- Hg4Cl3 in C2/m, No. 12: r2SCAN+rVV10 average volume per atom 26.5 Å³/atom
- Li2HgO2 in I4/mmm, No. 139: r2SCAN+rVV10 average volume per atom 13.7 Å³/atom
- CoAs in P63/mmc: DFT (r2SCAN) average volume per atom 13.4 Å³/atom [observed: CoAs (Cmcm): volume = 13.43 Å³/atom (diffraction)]
- NaPaKr2Cl6 in Fm-3m, No. 225: r2SCAN+rVV10 average volume per atom 30.7 Å³/atom